Computed values

Cu2ZnSnSe4 [I-42m], (001) surface / PET-MAD, on structures that it relaxed and DFT didn't (remark: on (001), O next to Cu, H to Se) / H2O dissociation barrier starting from the gas-phase molecule, with energies and relaxed structures from a machine-learned interatomic potential: 1.55 eV / ΔE‡(H2O* dissociation, MLIP//MLIP): 1.97 eV / H2O dissociation TS energy from a machine-learning potential on structures it optimized: 1.55 eV / MLIP energy of adjacent coadsorbed H2O fragments (MLIP-relaxed structures): 1.37 eV
tetragonal As2Ba2Cr3O2 [I4/mmm, tetragonal] / r2SCAN+rVV10 / formation enthalpy: -1.54 eV/atom
celestine (strontium sulphate) [Pnma, orthorhombic] / r²SCAN / volume: 12.8 A^3/atom; vs measured: volume 12.79 Å³/atom (diffraction)
Ba4TiP4 [P-43n] / HSE / computed minimum direct band gap: 1.69 eV / computed band gap including spin-orbit coupling: 1.67 eV / crystal density: 4.17 g/cm³ / energy above the lowest-energy combination of other phases: -36 meV per atom
NiAs-type chromium monoantimonide [P63/mmc, hexagonal], (20-21)-oriented surface / r²SCAN / surface energy σ: 1.16 J m-2
orthorhombic GePtS [Pca21, orthorhombic], start: r²SCAN / GW (G₀W₀@r2SCAN) / computed bandgap energy: 1.45 eV
cubic Co4HoZr [F-43m, cubic] / r²SCAN (remark: 4f moments left out) / magnetic moment: 0.59 μ_B/atom
orthorhombic PdSn2 [Pnnm, orthorhombic] / r²SCAN / shear modulus: 30 GPa / Young's modulus of elasticity: 80 GPa
ScNbNi2Sn2 [I-42d] / r2SCAN+rVV10 / crystal density: 7.56 g/cm³ / energy above the lowest-energy combination of other phases: -117 meV per atom / energy of cohesion: 5.23 eV/atom
triclinic Hf7O16Ta [P1, triclinic] / r²SCAN / shear modulus: 116 GPa / Young's modulus of elasticity: 297 GPa
NaAlSe2 [I-42d] / r²SCAN / formation enthalpy: -1.23 eV/atom
rhombohedral RuSi5Sn18Zr30 [R-3m, rhombohedral] / r²SCAN / shear modulus: 76 GPa / Young's modulus of elasticity: 188 GPa
Cu8Mg4Ge4NTe15 [Cm] / HSEsol / volume: 26.2 A^3/atom
Ni3Cu [Pm-3m], (111) surface / r²SCAN / surface energy σ: 1.98 J m-2
tetragonal Al3AuNi4 [P4/mmm, tetragonal], (112)-oriented surface / r²SCAN / adsorption energy of intact H2 (r²SCAN): -0.30 eV
tetragonal ErIrP [I41md, tetragonal], (110)-oriented surface / r²SCAN / surface energy σ: 1.47 J m-2